First-principles data

| crystal | symmetry | system | theory | mean atomic volume [Å^3/atom] | experiment |
|---|---|---|---|---|---|
| 1T-HfSe2 | P-3m1 | - | HSE06+D3(BJ) | 23 | - |
| Sc7AlN8 | P4/mmm | - | DFT (r2SCAN) | 11 | - |
| TiPdGe | P-62m | uniaxial strain ε = -1% along [11-20] | DFT-PBEsol | 15 | unstrained TiPdGe (P-62m): volume 15.52 Å³/atom (293 K, diffraction) |
| Y2Ni2CSi2 | C2/m | pressurized to 1.5 GPa | DFT-PBEsol | 15 | - |
| MgCa2F6 | P-31m | uniaxial strain ε = -3% along [0001] | DFT (LDA) | 12 | - |
| GeSi6C | R3m | - | HSE12s+SOC | 18 | - |
| Sn3C3Pb2 | R3m | - | rev-vdW-DF2 | 22 | - |
| RbKHgSe | I-4m2 | - | DFT (r2SCAN) | 33 | - |
| Ti3MoCu2 | P4/mmm | - | hybrid DFT (HSE06) | 15 | - |
| Li2TaNbO6 | Amm2 | - | revTPSS | 14 | - |
| WRu4Al3 | Pmmm | - | DFT-PBEsol | 14 | - |
| Cs4Br3I | Cmmm | - | DFT (r2SCAN) | 51 | - |
| 9R-BaSiO3 | - | +1.2% biaxial strain parallel to (11-20) | DFT-PBEsol | 12 | - |
| RuCd2 | P4/mmm | - | hybrid DFT (HSE06) | 21 | - |
| NbO2 | Cm | - | HSE06+D3(BJ) | 12 | NbO2 (I41/a): volume 11.68 Å³/atom (diffraction) |
| Ca2AgCuAs2 | P-6m2 | - | DFT-PBEsol | 21 | - |
| MnTe5 | P2/m | - | hybrid DFT (HSE06) | 31 | - |
| BaTe | P6_3/mmc | pressurized to 1.5 GPa | DFT (LDA) | 40 | BaTe (Fm-3m) at ambient pressure: volume 42.62 Å³/atom (diffraction) |
| InRh2Si | P4/mmm | - | optPBE-vdW | 15 | - |
| CaZrN2 | R-3m | - | hybrid DFT (HSE06) | 13 | - |
| Ag2HgSnS4 | I-42m | uniaxial strain ε = +0.5% along [001] | MACE-MPA-0 (machine-learned potential) | 26 | - |
| Rb2AcYTe4 | P2/m | - | TM | 40 | - |
| Lu4N3 | I4/mmm | - | DFT-PBEsol | 15 | - |
| Na2NiO2 | R-3m | - | SevenNet-0 (machine-learned potential) | 17 | Na2NiO2 (Cmc21): volume 11.84 Å³/atom (diffraction) |